DFT results

formula & space group & system & lab value & theory & V/N [Å3/atom] \\
\hline
BeB2C2 & Pbcn & - & - & r2SCAN & 8.4 \\
BiHg2F5 & Amm2 & - & - & optB86b-vdW & 17.1 \\
Cu4TiS4 & I-42m & - & - & r2SCAN & 17.2 \\
LiLa3S4 & Pm-3m & - & - & r2SCAN+rVV10 & 24.5 \\
Li6AlCrO4F4 & P2/c & - & - & r2SCAN+U & 8.2 \\
Cs2PdTeSe & Imm2 & - & - & r2SCAN+rVV10 & 34.8 \\
Rh5CdZnIn37 & P4 & - & - & r2SCAN & 24.3 \\
InOF & Fddd & - & volume = 12.48 Å³/atom (diffraction) & r2SCAN & 12.6 \\
CaMgOsH6 & F-43m & - & - & r2SCAN & 9.3 \\
CsRaSb & Pnma & - & - & r2SCAN+rVV10 & 49.5 \\
SrMgS4 & I422 & - & - & HSE06+D3 & 19.9 \\
Ni4Ge3P9 & P1 & no spin & - & r2SCAN & 15.4 \\